Simulation summary

1. Rh2O3(III)-type In<sub>2</sub>O<sub>3</sub>: HSE HSE06 differential Raman cross section per unit volume of the most intense peak above 50 cm⁻¹ 19.3 10⁻⁹ per cm and steradian, HSE06-calculated total Raman efficiency S<sub>tot</sub> for shifts above 50 cm⁻¹ without LO lines 125.6 10⁻⁹ per cm and steradian, integrated intensity of the strongest Raman mode normalized to the total spectral area, calculated with HSE06 15 %, highest zone-centre vibrational wavenumber from HSE06, excluding the LO shift 627 cm⁻¹; vs observed: In2O3 (Ia-3): highest zone-centre phonon = 636 cm⁻¹ (at 10 K, by Raman spectroscopy, on a single crystal)